Simulation summary

PBE+D3(BJ) run on ReMo₃S₆Se₂ (P3m1) finished: formation energy from the elements = -0.8 eV atom⁻¹
PBE run on MgAgAs-type SnAuSc, under uniaxial strain of +1.5% in the [001] direction finished: ρ = 8.631 g/cm^3, mean nearest-neighbor separation = 2.825 angstrom, shortest Sn–neighbor distance in the first coordination shell = 2.825 angstrom, longest Sn bond length in the first coordination shell = 2.825 angstrom, average lateral strain = -0.502 %
PBE run on Mg₂Pb₃Se₅ (magnesium lead selenide) (I4/mmm), under uniaxial strain of -0.8% in the [100] direction finished: V/N = 27 A^3/atom
revTPSS run on AlB2-type TaB2 (P6/mmm), on the lattice of MoB2 finished: near-Fermi-level density of states (DOS, window half-width ≈ 0.2 eV) = 0.316 states/eV per atom, average band velocity magnitude at EF = 9.205 10⁵ m/s
r2SCAN+D3(BJ) run on CdSnPSb (R3m) finished: calculated smallest direct gap = 0.268 eV
AM05 run on H₄CoO₂BrCl (Cm), ferromagnetic (010) planes stacked antiferromagnetically (remark: doubtful: it includes the strain energy of another functional's geometry) finished: relative energy (reference: run with ferromagnetic initial moments) = -5.95 meV per Co atom
r2SCAN+rVV10 run on TaMo₂Si₆ (tantalum molybdenum silicide) (C222) (remark: doubtful: it includes the strain energy of another functional's geometry) finished: formation energy from the elements = -0.4 eV atom⁻¹
r²SCAN run on HfZrVN₃ (hafnium zirconium vanadium nitride) (I4mm) (remark: doubtful: it includes the strain energy of another functional's geometry) finished: formation energy from the elements = -1.8 eV atom⁻¹
LDA run on intermetallic FeCoNi (I4mm), (100) biaxial strain, ε = +2% finished: magnetization M = 1.6 μ_B/atom [experiment: unstrained Fe0.333Co0.333Ni0.333 (alloy, Fm-3m): saturation moment per atom 1.702 μB (5 K, SQUID magnetometry)]
PET-OMAD-S (machine-learned potential) run on intermetallic IrCo₂Cu₂Al₁₀ (P4mm), (001) biaxial strain, ε = +1% finished: ΔE vs. the undeformed cell = 1.892 meV per atom, mean biaxial stress (tension positive) = 1.864 GPa
PBEsol run on BaSrZr₂O₆ (barium strontium zirconium oxide) (P4/mmm), (001) biaxial strain, ε = +2.4% finished: V/N = 15 A^3/atom
LDA run on orthorhombic BTO, [001] axis strained by +1.5%, remaining dimensions unchanged finished: ΔE vs. the undeformed cell = 2.244 meV per atom, σ_uniaxial (tensile > 0) = 3.755 GPa
LAK run on Co4InAlB4 (Cmmm) finished: near-Fermi-level density of states (DOS, window half-width ≈ 0.2 eV) = 0.524 states/eV per atom
r²SCAN run on Li7TaO6 (R3), +1% biaxial strain in the (0001) plane (remark: doubtful) finished: electron effective mass m* = 2.73 m_e
PET-OMat-S (machine-learned potential) run on Mg₆S₃SeTe₂ (P3m1) finished: elastic tensor component C44 = 11.24 GPa
PBE run on KAg2AsO4 (I-42m), -1.5% uniaxial strain along [110] finished: unit cell dimension a = 5.966 angstrom, c lattice constant = 7.267 angstrom, ρ = 5.058 g/cm^3, mean nearest-neighbor separation = 2.039 angstrom, shortest O–neighbor distance in the first coordination shell = 1.737 angstrom, longest O bond length in the first coordination shell = 1.739 angstrom [experiment: unstrained KAg2AsO4 (I-42m): a = 5.903, c = 7.082 Å (293 K, diffraction)]
HSEsol run on Ge₂SbGaSe₅ (P3m1) finished: calculated bandgap energy = 0.4 eV
PBEsol run on orthorhombic tridymite (SiO2) (C2221), +2% uniaxial strain along [001], other dimensions held finished: calculated smallest direct gap = 5.539 eV [experiment: unstrained SiO2 (P42/mnm): optical gap 8.75 eV (single crystal, 290 K, optical absorption threshold)]
LDA run on SnGeSe4 (P-3m1) finished: V/N = 23 A^3/atom
PBEsol run on TlCrTe₂ (thallium chromium telluride) (P4/mmm) finished: near-Fermi-level density of states (DOS, window half-width ≈ 0.2 eV) = 0.467 states/eV per atom, average band velocity magnitude at EF = 6.509 10⁵ m/s, spin polarisation of the electronic states near the Fermi level = 24.35 %, maximum site-projected spin moment = 3.921 μ_B
r2SCAN+rVV10 run on intermetallic IrAl₃ (Pm3̄m) finished: transverse wave speed cT in a polycrystalline solid = 3.079 km/s, Debye temperature (elastic) = 424.0 K
SevenNet-l3i5 (machine-learned potential) run on TiSiC₂ (P3m1) finished: lowest q = 0 optical phonon frequency ν_opt (minus sign if imaginary) = 65.83 cm^-1
PBEsol run on GaAlP₂ (gallium aluminum phosphide) (Cm) (remark: doubtful) finished: electron effective mass m* = 0.34 m_e
HSE06@PBE run on phosphorus pentafluoride (PF₅) (P6₃/mmc) finished: calculated bandgap energy = 10.1 eV
r²SCAN run on RuO2 (P42/mnm) finished: near-Fermi-level density of states (DOS, window half-width ≈ 0.2 eV) = 0.481 states/eV per atom
PET-OMat-S (machine-learned potential) run on CSi₇ (Amm2), under uniaxial strain of +0.5% in the [010] direction finished: V/N = 18 A^3/atom
PBEsol run on HfZr₂TiO₈ (hafnium zirconium titanium oxide) (I4̄) finished: unit cell dimension a = 5.010 angstrom, c lattice constant = 10.36 angstrom, ρ = 6.855 g/cm^3, mean nearest-neighbor separation = 1.973 angstrom
PBEsol run on MnZrCaSrO₆ (Pmmm) finished: formation energy from the elements = -2.8 eV atom⁻¹
PBEsol run on ReSeTe, 2D form (remark: doubtful) finished: work function Φ = 4.1 eV
MACE-MPA-0 (machine-learned potential) run on InAl5N6 (P3m1), +3.6% shear strain between [0001] and [11-20] finished: ΔE vs. the undeformed cell = 3.353 meV per atom, shear stress = 2.618 GPa
vdW-DF-cx run on Ta3VS10 (P4mm), at 2 GPa finished: calculated bandgap energy = 0.0 eV
r²SCAN run on intermetallic Ta₂Ru₂PtCo₃ (C2/m) finished: near-Fermi-level density of states (DOS, window half-width ≈ 0.2 eV) = 0.796 states/eV per atom